Calculated properties

tetragonal SnWN2Se2 (P4mm) | DFT (PBEsol) | D(E) averaged from about 0.2 eV below to about 0.2 eV above E_F 0.417 states/eV per atom
cubic Be-Mn compound Be3Mn (Pm-3m) | DFT (PBEsol) | lattice parameter a 3.225 Å | ρ_calc 4.057 g/cm3 | average distance from each atom to its closest neighbor 2.281 Å
tetragonal titanium tantalum silicide (TiTaSi2) (P4/mmm) | DFT (PBEsol) | bulk modulus K 147 GPa
orthorhombic H2Mg2SiO5 (Imm2), +2% (001) biaxial strain | DFT (PBEsol) | elastic strain energy 3.777 meV atom⁻¹ | average in-plane normal stress (+ tensile, − compressive) 2.775 GPa
hexagonal Hf-Al compound HfAl (P-6m2) | MACE-MPA-0 (machine-learned potential) | cell volume per atom 19.4 Å3/atom
tin scandium telluride (SnSc2Te4), 2D slab | DFT (PBEsol) | min. optical phonon freq. at Γ (imag. as negative) 38.15 cm⁻¹
trigonal nickel mercury selenide (Ni2HgSe3) (P-3m1), in the unit cell of Pt2HgSe3 | DFT (PBE) | D(E) averaged from about 0.4 eV below to about 0.4 eV above E_F 0.362 states/eV per atom
HfTiO4 (I-4m2), +3% uniaxial strain along [001], other dimensions held | DFT (PBEsol) (remark: without LO-TO splitting) | highest phonon wavenumber at q = 0 (without LO–TO splitting) 664 cm⁻¹
monoclinic cesium rubidium scandium selenide (CsRbSc2Se4) (C2/m) | DFT (PBE) | lattice parameter a 16.39 Å | cell length b 4.064 Å | c-axis lattice parameter 7.034 Å | ρ_calc 4.468 g/cm3 | average distance from each atom to its closest neighbor 2.938 Å | β (conventional cell) 98.11 °
Pb2HgSn2Te5 (P4mm), at 2 GPa | DFT-LDA | calculated band-gap energy 0.00 eV
orthorhombic Fe-Co-Ni compound Fe3Co2Ni (Cmmm) | DFT (PBE) | lattice parameter a 3.896 Å | cell length b 11.70 Å | c-axis lattice parameter 3.022 Å | ρ_calc 8.299 g/cm3 | average distance from each atom to its closest neighbor 2.455 Å | shortest Ni–X distance (X in the first shell) 2.465 Å
trigonal HfSiC2 (P3m1) | rSCAN | m_h* (harmonic average over directions) 1.073 mₑ
cubic Sm-La compound SmLa (Pm-3m) | SevenNet-0 (machine-learned potential) | cell volume per atom 35.6 Å3/atom
orthorhombic calcium lead titanium oxide (CaPbTi2O6) (Pmm2) | DFT (PBEsol) | formation energy per atom -2.83 eV/atom
orthorhombic sodium silver sulfide (Na3AgS2) (Ibam) | HSE06@PBE | calculated band-gap energy 3.30 eV
In2GaP2As (Imm2), +1.5% biaxial strain in the (001) plane | HSE06@PBE | calculated smallest direct gap 0.743 eV
trigonal MgCd5S3Se3 (P3m1) | PET-MAD-S 1.6 (machine-learned potential) | bulk modulus K 54 GPa
PtNi4Zn5 (C2/m), -1.5% uniaxial strain along [100] | DFT (PBEsol) | cell volume per atom 12.0 Å3/atom
smithsonite (ZnCO3) (R-3c), +1.5% (0001) biaxial strain | MACE-MPA-0 (machine-learned potential) | elastic strain energy 3.442 meV atom⁻¹ | average in-plane normal stress (+ tensile, − compressive) 3.673 GPa
NbTa2C3 (P-3m1) | MACE-MPA-0 (machine-learned potential) | elastic stiffness constant C44 233.0 GPa | Hill-averaged Poisson ratio 0.265 | longitudinal wave speed c_L in a polycrystal 7.280 km/s | polycrystalline transverse sound velocity 4.114 km/s | Debye temperature Θ_D from the average sound velocity 607.6 K
orthorhombic Mn-Fe-Sn compound Mn5FeSn2 (Amm2), -1.2% (010) biaxial strain | DFT-LDA | D(E) averaged from about 0.2 eV below to about 0.2 eV above E_F 1.038 states/eV per atom | electron spin polarization in an energy window around E_F 2.45 % | largest local spin magnetic moment μ_spin 1.984 μB
anatase-type SnO2 | DFT (PBEsol) | lattice parameter a 4.015 Å | c-axis lattice parameter 10.26 Å | ρ_calc 6.051 g/cm3 | average distance from each atom to its closest neighbor 2.065 Å; vs measured: SnO2 (P42/mnm): density 7 g/cm³ (288 to 298 K)
NiO (F-43m), on the lattice of ZnO | DFT (PBEsol) | D(E) averaged from about 0.2 eV below to about 0.2 eV above E_F 0.885 states/eV per atom | ⟨v_F⟩ 2.284 10⁵ m/s | electron spin polarization in an energy window around E_F -64.57 % | polycrystalline shear modulus in the Voigt-Reuss-Hill approximation 32.74 GPa | E_Hill 88.56 GPa | elastic stiffness constant C11 126.4 GPa; vs measured: unstrained NiO (Fm-3m): shear modulus 90.8 GPa (at 298 K, from the elastic constants), Young's modulus 231.9 GPa (single crystal, 298 K)
fluorite-type SrCl2 (Fm-3m), +2% biaxial strain in the (001) plane, other dimensions held | DFT (PBEsol) (remark: without LO-TO splitting) | highest phonon wavenumber at q = 0 (without LO–TO splitting) 176 cm⁻¹
gray Se | DFT (PBEsol) (remark: doubtful: it relaxed to a cell whose proportions differ from the given one's by over 8%) | cell volume per atom 24.5 Å3/atom; vs measured: volume 27.10 Å³/atom (diffraction)
thortveitite-type In2Si2O7, +2.25% (100) biaxial strain | DFT (PBE) | lattice parameter a 6.612 Å | cell length b 8.950 Å | c-axis lattice parameter 4.872 Å | ρ_calc 4.716 g/cm3 | average distance from each atom to its closest neighbor 1.744 Å | shortest In–X distance (X in the first shell) 2.168 Å; vs measured: In2Si2O7 (C2/m): a = 6.626, b = 8.604, c = 4.707 Å (single crystal, 300 K, single-crystal X-ray diffraction, on the paper's own axes); unstrained In2Si2O7 (C2/m): density 5112 kg/m³
molybdenum selenide (MoSe2), 2D slab | r2SCAN meta-GGA | lattice parameter a 3.319 Å | average distance from each atom to its closest neighbor 2.532 Å | distance between the outermost atomic planes 3.311 Å | shortest Mo–X distance (X in the first shell) 2.532 Å | largest Mo–ligand distance in the first coordination shell 2.532 Å
monoclinic GeSi5C5Sn (Cm) | MACE-MPA-0 (machine-learned potential) | formation energy per atom 0.21 eV/atom
MgZnO2 (R-3m), +1% biaxial strain in the (0001) plane | mBJ | calculated band-gap energy 3.87 eV; vs measured: MgZnO2 (alloy, P63mc): band gap 4.5 eV (film)
orthorhombic ScBN2 (Amm2) | rev-vdW-DF2 | ρ_calc 3.548 g/cm3 | average distance from each atom to its closest neighbor 1.601 Å | lattice parameter a 13.73 Å | cell length b 5.003 Å | c-axis lattice parameter 4.566 Å | avg. NN distance at the Sc site (3 neighbors) 2.115 Å
monoclinic Ga2AsP (Cm), uniaxially strained by +2% along [001] | DFT (PBEsol) | m_h* (harmonic average over directions) 0.160 mₑ | elastic strain energy 3.981 meV atom⁻¹ | longitudinal stress in uniaxial tension (+) or compression (−) 3.086 GPa
trigonal lithium calcium gallium arsenide (LiCaGaAs2) (P3m1), -2.4% (0001) biaxial strain | DFT (PBEsol) | elastic strain energy 9.583 meV atom⁻¹ | average in-plane normal stress (+ tensile, − compressive) -3.081 GPa